With LDA, we obtain for NiCoSi4 (C2/m) (+2% (001) biaxial strain) a distance from Co to its farthest first-shell neighbor of 2.323 angstrom and a perpendicular strain ε_⊥ along the (001) normal of -1.869 %. Calculations on SnTiSe3Te (P3m1) with PBE+D3(BJ) yield a volume per atom of 24.6 Å³ per atom. With SevenNet-l3i5 (machine-learned potential), we obtain for IrPtCo2Cu2 (P3m1) (+0.5% uniaxial strain along [0001]) an E(ε) − E(0) of 0.260 meV/atom and a uniaxial stress (tension positive) of 1.303 GPa. Calculations on Na2H2OSe (Pm) (at 8 GPa) with HSEsol yield a calculated lowest direct bandgap of 3.780 eV. Calculations on AlGa7N8 (P-4m2) with PBEsol yield a volume per atom of 11.3 Å³ per atom. Calculations on CsSnClI2 (Pmmm) with PBEsol yield a volume per atom of 40.6 Å³ per atom. Calculations on TaAlO4 (C2/m) (uniaxial strain ε = -1.5% along [010]) with PBE yield a volume per atom of 12.0 Å³ per atom. As measured, unstrained TaAlO4 (C2/m) has a volume of 11.73 Å³/atom (diffraction). Calculations on antiperovskite InCo3N (using the Co3CdN cell parameters) with PBEsol yield an average distance from each atom to its closest neighbor of 2.051 angstrom and a mean distance d_avg of the 12 nearest atoms from the In site of 2.678 angstrom. With PBEsol, we obtain for BaLiAs (P-6m2) (+2.4% (0001) biaxial strain) a lowest q = 0 optical phonon frequency ν_opt (minus sign if imaginary) of 71.10 cm^-1. With r2SCAN, we obtain for In4SSeTe4 (C2/m) a density of states within about 0.2 eV of the Fermi energy of 0.247 states/eV per atom. Calculations on TaScBa2O6 (P4/mmm) (+0.5% (110) biaxial strain) with PBE yield a volume per atom of 14.5 Å³ per atom. Calculations on Nb2HfCN2 (P3m1) with PBEsol yield a volume per atom of 11.0 Å³ per atom.